| formula | space group | case | method | result | experimental value |
|---|---|---|---|---|---|
| α-SrSiO$_3$ | - | B$_{Si}$ (site 1 of 2), substitution level 1/6 | HSE | theoretical max. energy gap near E$_F$ 3.806 eV; theoretical highest occupied to lowest unoccupied eigenvalue gap 2.554 eV; total spin moment per cell 1 μ_B; maximum local spin moment 0.375 μ_B | - |
| In7AlP8 | Fmm2 | - | DSH | theoretical max. energy gap near E$_F$ 1.786 eV; theoretical highest occupied to lowest unoccupied eigenvalue gap 1.786 eV | - |
| α-quartz GeO2 | P3121 | - | r2SCAN+rVV10 | theoretical max. energy gap near E$_F$ 4.187 eV; theoretical highest occupied to lowest unoccupied eigenvalue gap 4.187 eV | band gap = 6.6 eV (hexagonal, quartz type) |
| orthorhombic Zr$_2$TiSiO$_8$ | Cmm2 | - | RS-DDH | theoretical max. energy gap near E$_F$ 4.228 eV; theoretical highest occupied to lowest unoccupied eigenvalue gap 4.228 eV | - |
| triclinic Ga$_{13}$Pb$_2$Al$_{10}$N$_{25}$ | P1 | middle pair | TASK | theoretical max. energy gap near E$_F$ 2.057 eV; theoretical highest occupied to lowest unoccupied eigenvalue gap 0.648 eV | - |
| tetragonal BeZnTe$_2$ | I$\bar{4}$2d | - | HSE | theoretical max. energy gap near E$_F$ 2.792 eV; theoretical highest occupied to lowest unoccupied eigenvalue gap 2.792 eV | - |
| monoclinic Gd2O3 | C2/m | La substituting for Gd (site 2 of 3), 1 in 12 | r²SCAN | theoretical max. energy gap near E$_F$ 3.971 eV; theoretical highest occupied to lowest unoccupied eigenvalue gap 3.971 eV | Gd2O3 (C2/m): optical gap = 5.1 eV (roughly, at an unstated temperature, by electron energy-loss spectroscopy, on a thinned polycrystal) |
| Mg2Zn2Se3Te | Cm | - | GGA-PBEsol | theoretical max. energy gap near E$_F$ 1.431 eV; theoretical highest occupied to lowest unoccupied eigenvalue gap 1.431 eV | - |
| tetragonal Mg$_3$Ga$_2$Si$_3$N$_8$ | P$\bar{4}$ | - | HSE | theoretical max. energy gap near E$_F$ 4.198 eV; theoretical highest occupied to lowest unoccupied eigenvalue gap 4.198 eV | - |
| K4MnBr6 | R-3c | - | DD-r2SCANH | theoretical max. energy gap near E$_F$ 6.207 eV; theoretical highest occupied to lowest unoccupied eigenvalue gap 6.207 eV; maximum local spin moment 4.728 μ_B | - |
| CuIn3As2Se2 | P-4m2 | - | HSE | theoretical max. energy gap near E$_F$ 0.432 eV; theoretical highest occupied to lowest unoccupied eigenvalue gap 0.432 eV | - |
| orthorhombic B$_3$P$_2$Sb | Imm2 | Ga$_{B}$ (next to 3 P and 1 Sb), substitution level 1/27 | LDA | theoretical max. energy gap near E$_F$ 0.604 eV; theoretical highest occupied to lowest unoccupied eigenvalue gap 0.604 eV | - |